Simulation summary

When Mg₄GeSiO₈ [P3m1] (-1.6% uniaxial strain parallel to [0001]) is calculated with DFT (PBEsol), the harmonic mean of the directional hole effective masses is 3.323 m0, the E_strain is 2.700 meV/atom and the σ (uniaxial, tension positive) is -4.796 GPa.
When Ge₂Si₃C₃Sn₂ [R3m] (+2% biaxial strain in (0001), no Poisson relaxation) is calculated with DFT-LDA (remark: doubtful: the k-mesh, or the interpolation on it, may be too coarse), the N(E) within ~0.2 eV of EF is 0.074 states/eV per atom.
We ran r²SCAN+SOC on SnPb₃ [P3m1] (pressurized to 1.5 GPa) and found that its calculated Eg is 0.00 eV.
We ran DFT (PBE) on ordered K₀.₈Na₀.₂Cl [C2/m] (+2% biaxial strain in (001), no Poisson relaxation) and found that its harmonic mean of the directional hole effective masses is 1.986 m0, its E_strain is 1.440 meV/atom and its direction-averaged in-plane stress σip (positive for tension) is 0.773 GPa.
We ran DFT (PBE) on ordered In₀.₅Ga₀.₅Te [I222] (-3% equibiaxial strain in (001)) and found that its volume per atom is 30.3 Å3/atom.
When HgZnSSe [P3m1] is calculated with Stillinger-Weber (force field) (remark: without LO-TO splitting), the highest Γ-point phonon frequency is 425 cm-1.
We ran DFT (PBEsol) on Hf₂N₂S [P6₃/mmc] and found that its unit-cell parameter a is 3.557 Å, its unit-cell parameter c is 12.63 Å, its D_calc is 10.01 g/cm^3, its ⟨dNN⟩ is 2.234 Å, its minimum distance from S to its nearest neighbors is 2.772 Å and its d_max from S to its first coordination shell is 3.080 Å.
We ran AM05 on YZn5 [P6/mmm] and found that its volume per atom is 16.3 Å3/atom. In experiments on it, the volume is 17.00 Å³/atom (diffraction).
We ran DFT (PBEsol) on rhombohedral perovskite CsGeI₃ (-1% equibiaxial strain in (112̄0)) and found that its strain along the (112̄0) plane normal is 0.720 %.
When AuCu3-type LaPd₃ (-3% equibiaxial strain in (001)) is calculated with DFT (PBEsol), the Fermi-surface average of vF is 7.107 10⁵ m/s, the E_strain is 21.33 meV/atom and the direction-averaged in-plane stress σip (positive for tension) is -6.806 GPa.
When Sr₂MgPb₂O₇ [P4̄2₁m] is calculated with DFT (PBEsol), the volume per atom is 17.3 Å3/atom.
We ran DFT (PBEsol) on tetragonal SrSnO₃ (+2.25% strain along the [001] axis, no transverse cell relaxation) (remark: doubtful) and found that its harmonic mean of the directional hole effective masses is 1.588 m0.